Simulation summary

Q: What does HSE06 give for NbAsP (P4/nmm, no. 129) (using the HfAsP cell parameters)?
A: The computed bandgap energy is 0.00 eV.

Q: What does PBEsol give for SnSrCs₂Cl₆ (Fm3̄m, no. 225)?
A: The mean atomic volume is 34.7 Å³/atom.

Task: estimate the TASK result for HgP₂ (P6₃/mmc, no. 194).
Answer: computed direct gap Eg,dir 1.146 eV

Task: estimate the r²SCANh result for Bi₄Sr₃BaCs₄ (I4̄2m, no. 121) (ε_biax = -1.6% in the (001) plane).
Answer: computed bandgap energy 1.51 eV

Q: What does r²SCAN give for PdAuCu2 (R3m)?
A: The D_calc is 12.68 g/cc, the mean NN distance is 2.568 Å, the a-axis lattice constant is 2.759 Å, the lattice constant c is 25.66 Å and the ⟨d⟩ from the Pd site to its 12 NNs is 2.752 Å.

Task: estimate the PBEsol result for Pb₂Co (I4/mcm, no. 140).
Answer: D_calc 13.01 g/cc, mean NN distance 2.814 Å, a-axis lattice constant 6.556 Å, lattice constant c 5.624 Å and ⟨d⟩ from the Pb site to its 15 NNs 3.257 Å

Measurements on WSe2 (P63/mmc) find a band gap of 1.2 eV (indirect).
Task: estimate the LDA result for 2H-WSe₂.
Answer: computed bandgap energy 0.96 eV

Q: What does optB88-vdW give for Ta₄Ti₂ZrHfGe₄ (Amm2, no. 38)?
A: The N(E) within ~0.4 eV of EF is 0.581 states/eV per atom.

Q: What does LDA give for MoW₂Ta (Immm, no. 71) (under 4 GPa)?
A: The N(E) within ~0.2 eV of EF is 0.391 states/eV per atom and the average vF is 8.159 10⁵ m/s.

Q: What does MACE-MPA-0 (machine-learned potential) give for V6ZnAu (Pm-3)?
A: The bulk elastic modulus is 135 GPa.

In experiments on BaO (Fm-3m), the highest zone-centre phonon is 146 cm⁻¹ (infrared TO mode).
Task: estimate the PBEsol result for BaO (P6₃mc, no. 186) (remark: without LO-TO splitting).
Answer: highest phonon wavenumber at q = 0 (without LO–TO splitting) 377 1/cm

Q: What does HSE06 give for Na2SnGeI6 (R3)?
A: The E_form is -0.88 eV atom⁻¹.

Q: What does PBEsol give for GeSe2 (I-42d) (remark: without LO-TO splitting)?
A: The highest phonon wavenumber at q = 0 (without LO–TO splitting) is 289 1/cm.

Task: estimate the HSE06 result for Al₅Ag₃ (P6̄m2, no. 187).
Answer: computed bandgap energy 0.00 eV

Q: What does MEAM (force field) give for Ni₃Fe₂Mn (P2/m, no. 10)?
A: The Hill shear modulus is 38.63 GPa, the E_VRH is 107.8 GPa, the ν_VRH is 0.395, the polycrystalline longitudinal elastic wave velocity vl is 5.217 km/s, the transverse elastic wave velocity in the polycrystal is 2.171 km/s and the θD from elastic constants is 323.2 K.

Task: estimate the r²SCAN result for Al₂GaInN₄ (P3m1, no. 156).
Answer: E_form -0.92 eV atom⁻¹

Task: estimate the LDA result for NiMg₂N₂ (C2/m, no. 12).
Answer: N(E) within ~0.2 eV of EF 0.212 states/eV per atom

Q: What does PBEsol give for Mg5SSe4 (Immm) (+3.6% uniaxial strain along [010])?
A: The min. optical phonon freq. at Γ (imag. as negative) is 42.68 1/cm.

Task: estimate the r²SCAN result for AlV₂C MAX phase (P6₃/mmc, no. 194).
Answer: mean atomic volume 11.8 Å³/atom

Q: What does HSE06 give for InGa5As6 (P31m) (-1.5% uniaxial strain along [11-20])?
A: The computed bandgap energy is 0.98 eV.

Q: What does MS2 give for SnBa₄P (P4/mmm, no. 123)?
A: The mean atomic volume is 42.4 Å³/atom.

Q: What does r²SCAN+rVV10 give for orthorhombic VInO₄?
A: The computed direct gap Eg,dir is 3.576 eV.

Task: estimate the PBEsol result for RuIrGa2 (Fm-3m).
Answer: E_form -0.42 eV atom⁻¹

Q: What does r²SCAN give for Ag2HgGeS3Se (Cm)?
A: The CBM effective mass is 0.09 mₑ.

Task: estimate the PBEsol result for Mn5SbAs4 (Immm).
Answer: net magnetization 1.75 μ_B/atom

Task: estimate the PET-OMat-S (machine-learned potential) result for V₂SiMoC₄ (P3m1, no. 156).
Answer: min. optical phonon freq. at Γ (imag. as negative) 62.14 1/cm

Q: What does PBEsol give for Pt₄Sc₃YSb₄ (P4̄3m, no. 215)?
A: The harmonic mean of the directional hole effective masses is 0.196 mₑ, the Hill shear modulus is 58.13 GPa, the E_VRH is 150.4 GPa, the maximum zone-centre phonon frequency ω_max of the modelled cell is 249.5 1/cm, the YPtSb–ScPtSb mixing energy (F4̄3m endmembers as reference) is 8.730 meV/atom and the ν_VRH is 0.293.

Q: What does PBEsol give for TiHfAsP (P6₃mc, no. 186)?
A: The E_form is -1.23 eV atom⁻¹.

Q: What does rVV10 give for Mo₄SnS₃Se₇ (P3m1, no. 156)?
A: The N(E) within ~0.4 eV of EF is 0.657 states/eV per atom, the Hill shear modulus is 25.88 GPa, the E_VRH is 65.03 GPa, the second-order elastic constant C11 is 123.1 GPa, the second-order elastic constant C12 is 21.31 GPa and the second-order elastic constant C13 is 23.78 GPa.

Task: estimate the r²SCAN result for W₂ZrTa₃ (P4/mmm, no. 123) (+1% axial strain in the [001] direction).
Answer: N(E) within ~0.2 eV of EF 0.928 states/eV per atom, energy difference ΔE with respect to the unstrained lattice 0.993 meV/atom and applied uniaxial stress (σ > 0 for tension) 1.940 GPa

Task: estimate the PBEsol result for ZnCdMnO₃ (P3̄m1, no. 164) (remark: not the ground state).
Answer: net magnetization 0.82 μ_B/atom

Task: estimate the r²SCAN+rVV10 result for PtPdSb₂ (P3̄m1, no. 164).
Answer: N(E) within ~0.4 eV of EF 0.456 states/eV per atom